| Compound | Symmetry | System | Functional | Remark | Result | observed |
|---|---|---|---|---|---|---|
| CrF6Sr | #225 | - | GGA-PBEsol | - | ΔH_f -3.04 eV/atom | - |
| Ge5Si3C6 | Cm | - | r2SCAN meta-GGA | - | unit-cell parameter a 23.74 Å; length of lattice vector b 3.245 Å; length of lattice vector c 4.746 Å; density 4.810 g/cc; nearest-neighbor distance averaged over all atoms 1.832 Å; interaxial angle β in the conventional cell 101.2 deg | - |
| Cd3MgS3Se | #69 | - | GGA-PBEsol | - | mean atomic volume 19.9 A^3/atom | - |
| KNaPRb | #186 | - | GGA-PBEsol | - | reciprocal of the direction-averaged inverse hole effective mass 1.000 m_e; polycrystalline shear modulus in the Voigt-Reuss-Hill approximation 10.18 GPa; Young's modulus E in the Hill approximation 25.46 GPa; elastic stiffness coefficient c11 35.08 GPa; elastic stiffness coefficient c12 12.29 GPa | - |
| FeAsO4 (iron(III) arsenate) | #5 | lattice fixed to that of FePO4 | HSE06 hybrid DFT | - | calculated band-gap energy 4.39 eV | - |
| Pt5S8Se2 | #164 | pressurized to 1 GPa | HSE06+D3 | - | mean atomic volume 18.3 A^3/atom | - |
| Al4GeS10Zr | #38 | - | GGA-PBEsol | - | calculated band-gap energy 0.56 eV | - |
| Mg2S4Sn | #121 | - | SG4 | - | reciprocal of the direction-averaged inverse hole effective mass 0.703 m_e; polycrystalline shear modulus in the Voigt-Reuss-Hill approximation 11.41 GPa; Young's modulus E in the Hill approximation 30.01 GPa; elastic stiffness coefficient c11 36.23 GPa; elastic stiffness coefficient c12 17.98 GPa | - |
| Pd2Si2TiZr | #160 | +1.6% isotropic strain within the (11-20) plane | PET-OMat-S (machine-learned potential) | - | mean atomic volume 18.2 A^3/atom | - |
| CaS2 (calcium disulphide) | #33 | - | GGA-PBEsol | - | electron effective mass 0.66 m_e | - |
| hexagonal tungstic oxide | #191 | +2% isotropic strain within the (11-20) plane | LAK | - | calculated smallest direct gap 1.893 eV | unstrained WO3 (P21/c): smallest direct gap 3.5 eV (direct optical gap, photoelectrochemical) |
| SrMoO4 (strontium molybdate(VI)) | #140 | - | r2SCAN meta-GGA | - | ΔH_f -2.74 eV/atom | SrMoO4 (I41/a): formation enthalpy -371.3 kcal/mol, or -2.684 eV/atom (298 K) |
| Br2CSe4 | #33 | - | v2-sregTM | - | reciprocal of the direction-averaged inverse hole effective mass 2.190 m_e | - |
| C2OTi3 | #12 | - | MACE-MPA-0 (machine-learned potential) | - | mean atomic volume 10.1 A^3/atom | - |
| PdGe (palladium monogermanide) | #194 | - | LAK | - | calculated band-gap energy 0.00 eV | - |
| C2N2S | #64 | - | HSE06+D3 | - | calculated band-gap energy 5.21 eV | - |
| InSTl | #12 | - | PET-MAD-S 1.6 (machine-learned potential) | - | incompressibility 26 GPa | - |
| Ca2GeSiSr2 | #74 | -1.5% isotropic strain within the (001) plane | WC | doubtful: the gap is so narrow that the bands may be inverted | electron effective mass 0.37 m_e | - |
| Hg3SSe5Zn3 | #156 | +3.6% isotropic strain within the (0001) plane | GGA-PBEsol | - | strain energy per atom 17.22 meV atom⁻¹; mean in-plane stress σ_∥ (positive = tensile) 3.130 GPa | - |
| Hf4Mo | #166 | lattice fixed to that of Ta4Mo | GGA-PBEsol | - | density of states within about 0.2 eV of the Fermi energy 1.000 states/eV per atom; polycrystalline shear modulus in the Voigt-Reuss-Hill approximation 64.13 GPa; Young's modulus E in the Hill approximation 174.3 GPa; elastic stiffness coefficient c11 299.5 GPa; elastic stiffness coefficient c12 168.8 GPa; elastic stiffness coefficient c13 150.9 GPa | - |
| Au4CaSn4Sr | #99 | - | r2SCAN meta-GGA | - | mean atomic volume 24.7 A^3/atom | - |
| Na2CO3 (soda ash) | #11 | - | GGA-PBEsol | - | mean atomic volume 12.3 A^3/atom | Na2CO3 (C2/m): volume 11.52 Å³/atom (diffraction) |
| Hf2Si (dihafnium silicide) | #140 | +3% strain along the [100] axis, no transverse cell relaxation | HSE06 hybrid DFT | - | density of states within about 0.2 eV of the Fermi energy 0.244 states/eV per atom | - |
| GdInS2 | R-3m | - | revPBE0 | doubtful: the k-points may have missed a band edge, or a crossing of bands | calculated band-gap energy 2.06 eV | - |